DFT results

tetragonal AlZnCuAu (P4mm) / MS-PBEl / DOS near E_F (about ±0.2 eV) 0.235 states/eV per atom / mean Fermi velocity ⟨v_F⟩ 10.25 10⁵ m/s
orthorhombic Al2S2BrI (Pmm2) / HSE06+D3 (remark: without LO-TO splitting) / highest optical phonon frequency at Γ 408 1/cm
triclinic GaLuRb2Br5Cl (P1) / TM / theoretical E_g 3.29 eV
ScN (P-6m2) / PBEsol / lowest optical phonon frequency at Γ (imaginary shown as negative) -168.9 1/cm
tetragonal CdLiRbS2 (I-4m2) / LDA / electron band mass 0.23 m_0
MoRuNi2 (I-4m2) / HSE06 / elastic Debye temperature θ_D 475.9 K
trigonal Ta4Ti2CN5 (P3m1) / LAK (remark: doubtful: it includes the strain energy of another functional's geometry) / enthalpy of formation -1.14 eV per atom
monoclinic TeCl3 (Cm), pressure: 2 GPa / HSE06+BSE / electron–hole binding energy of the lowest direct excitonic state 0.984 eV / optical gap (lowest bright exciton) 2.978 eV / refractive index at 589 nm including excitonic effects 2.405
CdSnTeO6 (P312) / r2SCAN+rVV10 / cell volume per atom 12.7 Å^3/atom
Li2PtSb (F-43m) / LDA / cell volume per atom 15.1 Å^3/atom
tetragonal CuNi2Co (P4/mmm) / PBEsol / DOS near E_F (about ±0.2 eV) 0.783 states/eV per atom / mean Fermi velocity ⟨v_F⟩ 3.560 10⁵ m/s / spin polarisation near the Fermi level -57.51 % / VRH shear modulus G 101.2 GPa / modulus of elasticity (Hill average) 262.3 GPa / elastic stiffness c11 382.5 GPa
rhombohedral Cd3Sn2S2Te3 (R-3m) / PET-MAD-S 1.6 (machine-learned potential) (remark: doubtful: the cell's symmetry or starting geometry may have kept it from a lower structure) / enthalpy of formation -0.42 eV per atom
tetragonal Al4Co3Rh (P4/mmm) / PBEsol / lowest optical phonon frequency at Γ (imaginary shown as negative) 117.3 1/cm
orthorhombic PdBa3As4 (Immm) / PBEsol / DOS near E_F (about ±0.2 eV) 0.325 states/eV per atom / VRH shear modulus G 21.37 GPa / modulus of elasticity (Hill average) 56.05 GPa / ν_H 0.312 / isotropic aggregate V_P 3.676 km/s / polycrystalline shear wave velocity 1.923 km/s
CaB2S4 (Cccm) / N12 / theoretical E_g 2.37 eV
orthorhombic In4S4TeSe (Imm2), under +4.5% shear between [010] and [001] / CHGNet 0.3.0 (machine-learned potential) / E(ε) − E(0) 0.719 meV per atom / shearing stress (τ) 0.170 GPa
hexagonal Y4C2SSe (P-6m2) / PET-OMAD-S (machine-learned potential) / enthalpy of formation -1.28 eV per atom
orthorhombic AlZnNO (Pmc2_1) / PET-MAD-S 1.6 (machine-learned potential) / cell volume per atom 11.0 Å^3/atom
cubic Ga2LaBaO6 (Fm-3m) / SevenNet-l3i5 (machine-learned potential) / compression modulus 153 GPa
K2SCl4IBr (I4) / r²SCAN / cell volume per atom 29.5 Å^3/atom
TiRh2Zn (Pmmm) / r2SCAN+SOC / enthalpy of formation -0.81 eV per atom
cubic AlPdHfLi (F-43m) / PET-MAD-S 1.6+D3(BJ) (machine-learned potential) / compression modulus 125 GPa
monoclinic Al3CuY2 (Cm) / HSE06 / theoretical E_g 0.00 eV
tetragonal CdNi6Ti (P4/mmm) / N12 / total magnetic moment per atom 0.08 μB/atom
Ta2WMo (Fm-3m) / OFR2 (remark: doubtful) / DOS near E_F (about ±0.2 eV) 0.723 states/eV per atom / mean Fermi velocity ⟨v_F⟩ 6.646 10⁵ m/s
kesterite-type SnZnCu2Se4, pressure: 1.5 GPa / HISS+SOC / theoretical E_g 1.14 eV [lab value: SnZnCu2Se4 (tetragonal, I-4) at ambient pressure: band gap = 1.0 eV]
monoclinic Cd3Pt (C2/m) / MACE-MPA-0 (machine-learned potential) (remark: without LO-TO splitting) / highest optical phonon frequency at Γ 150 1/cm
hexagonal MnCd2S3 (P6_3mc), ε_biax = +3% in the (11-20) plane / LDA+U (remark: not the ground state) / theoretical E_g 0.63 eV
trigonal Mo3WN4 (P3m1) / HISS+SOC (remark: doubtful: the cell isn't fully relaxed) / DOS near E_F (about ±0.2 eV) 0.438 states/eV per atom
CsPS3 (Immm) / LDA / cell volume per atom 27.0 Å^3/atom
tetragonal MnCuAs (P4/nmm), ε_biax = -3% in the (001) plane / WC (remark: not the ground state) / DOS near E_F (about ±0.2 eV) 0.667 states/eV per atom / spin polarisation near the Fermi level -16.89 % / maximum site-projected spin moment 2.315 μB [lab value: MnCuAs (tetragonal Cu2Sb type, P4/nmm): ordered moment = 3.6 μB (film, for Mn, 300 K, neutron diffraction)]
delafossite PdCoO2 (R-3m), +1.5% uniaxial strain along [0001] / HSE12s / DOS near E_F (about ±0.2 eV) 0.073 states/eV per atom / E(ε) − E(0) 4.356 meV per atom / applied uniaxial stress (σ > 0 for tension) 9.207 GPa